First-principles data

Experimentally, YZn (Pm-3m) has a melting point of 1378 K.
Q: What does PBEsol give for B2 YZn (Pm-3m)?
A: The near-Fermi-level density of states (DOS, window half-width ≈ 0.2 eV) is 1.142 states/eV per atom, the avg. Fermi velocity vF is 2.912 10⁵ m/s and the melting point is 1297 K.

Q: What does PBEsol give for Sn2Ge2SSe3 (R-3m)?
A: The E_form is -0.33 eV per atom.

Measurements on YN (Fm-3m) find a band gap of 1.5 eV.
Task: estimate the PBE result for rock salt YN.
Answer: calculated VBM–CBM gap 0.17 eV

Task: estimate the PBE result for monoclinic PdNiGeSi (Pm).
Answer: E_form -0.40 eV per atom

Q: What does LDA give for monoclinic SnSi₂ (C2/m)?
A: The calculated VBM–CBM gap is 0.18 eV.

Task: estimate the PBEsol result for a nanosheet of ordered In₀.₅Ga₀.₅Se (+3.2% uniaxial strain along the shortest lattice vector).
Answer: E_strain 5.536 meV per atom and uniaxial membrane stress (negative in compression) 1.708 N/m

Task: estimate the LDA result for HfTiNbN3 (P-3m1) (+3% uniaxial strain along [0001]).
Answer: near-Fermi-level density of states (DOS, window half-width ≈ 0.4 eV) 0.402 states/eV per atom

Q: What does vdW-DF-cx give for AuCuSn8 (C222) (+1.6% uniaxial strain along [010]) (remark: doubtful)?
A: The near-Fermi-level density of states (DOS, window half-width ≈ 0.2 eV) is 0.466 states/eV per atom.

Task: estimate the rSCAN result for orthorhombic TiTa (Cmmm) (under uniaxial strain of -2.4% in the [100] direction).
Answer: near-Fermi-level density of states (DOS, window half-width ≈ 0.2 eV) 1.643 states/eV per atom and avg. Fermi velocity vF 3.653 10⁵ m/s

Q: What does PBE give for GaSb-I ((111)-plane biaxial strain: -4.5%)?
A: The volume is 28.0 A^3/atom.

Q: What does PBE+U give for tetragonal GdMn₂F₈ (I-42m)?
A: The total magnetic moment per atom is 1.46 μB per atom.

Task: estimate the PBE result for TaW3Si8 (C2/m) (+3% uniaxial strain along [100]).
Answer: calculated VBM–CBM gap 0.00 eV

In experiments on GaN (P63mc), the volume is 11.52 Å³/atom (diffraction).
Q: What does rev-vdW-DF2 give for hexagonal GaN (P6₃/mmc)?
A: The volume is 15.8 A^3/atom.

Task: estimate the SevenNet-0 (machine-learned potential) result for cubic PbSnHfRuO₆ (F-43m) (remark: without LO-TO splitting).
Answer: top zone-centre optical mode 780 1/cm

Task: estimate the PET-OMat-S (machine-learned potential) result for monoclinic ordered NaBiS₁.₅Te₀.₅ (Cm) (+1.6% strain along the [100] axis, no transverse cell relaxation).
Answer: E_strain 0.978 meV per atom and uniaxial normal stress (compression negative) 0.709 GPa

Task: estimate the MACE-MPA-0 (machine-learned potential) result for orthorhombic ordered Ta₀.₂₅Nb₀.₇₅S₂ (Cmmm).
Answer: E_form -0.87 eV per atom